{"compound": "cubic K2SiH6", "space_group": "Fm-3m", "system": "O substituting for H, 1 in 24", "method": "HSE", "remark": "doubtful: the moment doesn't fit the electron count, so bands are partly filled on this k-mesh", "calculated largest energy gap near the Fermi level [eV]": 2.967, "calculated energy gap between occupied and unoccupied states [eV]": 0.000, "net magnetic moment of the simulation cell (spin only) [Bohr magnetons]": 0.803, "maximum atom-resolved spin moment [Bohr magnetons]": 0.109}
{"compound": "Ga5AlP2Sb4", "space_group": "P1", "system": "neutral phosphorus-on-antimony antisite defect (next to 4 Ga), 24-atom cell", "method": "TASK", "calculated largest energy gap near the Fermi level [eV]": 1.229, "calculated energy gap between occupied and unoccupied states [eV]": 1.229}
{"compound": "In2GaAl3N6", "space_group": "Pm", "system": "neutral indium vacancy (site 2 of 2), 24-atom cell", "method": "B3PW91", "remark": "doubtful", "calculated largest energy gap near the Fermi level [eV]": 1.175}
{"compound": "orthorhombic perovskite SrZrO3", "space_group": "Pnma", "system": "molybdenum replacing zirconium, 25% Mo", "method": "GGA-PBEsol", "remark": "doubtful: the moment doesn't fit the electron count, so bands are partly filled on this k-mesh", "calculated largest energy gap near the Fermi level [eV]": 1.958, "calculated energy gap between occupied and unoccupied states [eV]": 0.000}
{"compound": "Mg2GeO4", "space_group": "Fd-3m", "system": "iron replacing magnesium, 1 in 16", "method": "PBE0", "calculated largest energy gap near the Fermi level [eV]": 3.437, "calculated energy gap between occupied and unoccupied states [eV]": 3.437, "net magnetic moment of the simulation cell (spin only) [Bohr magnetons]": 4, "maximum atom-resolved spin moment [Bohr magnetons]": 3.588, "measured": "Mg2GeO4 (spinel, Fd-3m): optical gap 5.1 eV (film, spectroscopic ellipsometry)"}
{"compound": "X1-Lu2SiO5", "system": "selenium replacing oxygen (site 2 of 5), 1 in 20", "method": "vdW-DF", "calculated largest energy gap near the Fermi level [eV]": 4.006, "calculated energy gap between occupied and unoccupied states [eV]": 4.006, "measured": "undoped Lu2SiO5 (C2/c): optical gap 6.6 eV (8 K)"}
{"compound": "ordered Sn0.5Ge0.5Se", "space_group": "Cm", "system": "neutral tin vacancy (site 2 of 4), 48-atom cell", "method": "HSE", "remark": "doubtful: the cells may differ in a second way, such as a distortion that only some of them made, so their differences needn't come from the stated change", "calculated largest energy gap near the Fermi level [eV]": 0.233}
{"compound": "GaAlBP3", "space_group": "P3m1", "method": "HSEsol", "calculated largest energy gap near the Fermi level [eV]": 1.577, "calculated energy gap between occupied and unoccupied states [eV]": 1.577}